| compound | symmetry | system | measured | functional | result |
|---|---|---|---|---|---|
| HfTiN2 | P4/mmm | - | - | r²SCAN+rVV10 | mean atomic volume 10.6 Å3/atom |
| Ca2Hf7O16 | #148 | (11-26) facet | - | DFT-r2SCAN | E_surf 1.30 J/m^2 |
| double perovskite Ba2MnMoO6 | - | - | volume = 13.62 Å³/atom (diffraction) | r²SCAN+U | mean atomic volume 13.8 Å3/atom |
| Y8C3O2 | C2/m | - | - | DFT-r2SCAN | net spin moment 0.00 μB per atom |